Simulation summary

- cubic aluminum arsenide, +2% biaxial strain in (111), no Poisson relaxation: MS2 effective mass of electrons 0.33 m0 [measured: unstrained AlAs (F-43m): electron mass = 0.35 m_e (density-of-states, approximate)]
- wurtzite ZnO in P63mc: GGA-PBE effective mass of electrons 0.15 m0 [measured: electron mass = 0.24 m_e (298 K)]
- GeSi₃ in P3m1: AM05 effective mass of electrons 0.28 m0
- sodium iodide (NaI) in Fm3̄m: revTPSS effective mass of electrons 0.28 m0
- rock-salt BaTe in Fm-3m, -1% biaxial strain in the (001) plane: r²SCAN (remark: doubtful) effective mass of electrons 0.38 m0
- GaAlN2 in R3m, -0.8% biaxial strain in the (0001) plane: GGA-PBEsol effective mass of electrons 0.23 m0
- CuAu-ordered InGaP₂, biaxially strained by -2% in the (001) plane: AM05 effective mass of electrons 0.09 m0 [measured: InGaP2 (alloy, F-43m): electron mass = 0.092 m_e (film, optically detected cyclotron resonance)]
- defect chalcopyrite mercury thiogallate: r²SCAN effective mass of electrons 0.21 m0
- Sr4TeS3 in Pm-3m: PBE+D3(BJ) effective mass of electrons 0.37 m0
- 3C-silicon carbide, biaxially strained by +0.5% in the (001) plane: GFN1-xTB (tight binding) (remark: doubtful: the result may have an error that comes from the set-up or the analysis) effective mass of electrons 0.43 m0 [measured: unstrained SiC (zincblende, F-43m): electron mass = 0.31 m_e]
- wurtzite AlN in P63mc, +2% biaxial strain in the (0001) plane, other dimensions held: RPBE+D3(BJ) effective mass of electrons 0.40 m0
- α-rhombohedral boron, -3% biaxial strain in (0001), no Poisson relaxation: optB86b-vdW (remark: doubtful) effective mass of electrons 1.02 m0 [measured: unstrained B (β-rhombohedral, R-3m): electron mass = 4.5 m_e]
- Zn₃STe₂ in I4̄m2: GGA-PBEsol effective mass of electrons 0.10 m0
- Rb2SiF6 in Fm-3m: GGA-PBE effective mass of electrons 0.54 m0
- zinc-blende BP in F-43m: GGA-PBE effective mass of electrons 0.31 m0 [measured: electron mass = 0.67 m_e (zincblende, 300 K)]
- zinc-blende GaP in F-43m: r²SCAN+D3(BJ) effective mass of electrons 0.30 m0 [measured: electron mass = 0.35 m_e (zincblende)]
- ScAlN2 in R-3m, +0.8% biaxial strain in the (0001) plane: GLLB-SC effective mass of electrons 0.42 m0
- Ca₂ZnP₂ in I4/mmm: TASK effective mass of electrons 0.47 m0
- anatase titanium dioxide in I4₁/amd, at p = 5 GPa: LDA effective mass of electrons 0.49 m0 [measured: TiO2 (anatase, I41/amd) at ambient pressure: electron mass = 1 m_e (single crystal)]
- CaZn2As2 in P-3m1: GGA-PBEsol effective mass of electrons 0.19 m0
- strontiofluorite (strontium fluoride): GGA-PBEsol effective mass of electrons 0.51 m0
- scandium tantalate (ScTaO₄) in I4̄m2, keeping the YTaO₄ lattice: GGA-PBEsol (remark: doubtful) effective mass of electrons 0.52 m0
- B₂NP in P4̄m2, biaxially strained by -0.5% in the (001) plane: GFN1-xTB (tight binding) effective mass of electrons 0.96 m0
- rock-salt SrS in Fm-3m, +4.5% shear strain between [001] and [110]: PBE+SOC (remark: doubtful) effective mass of electrons 0.41 m0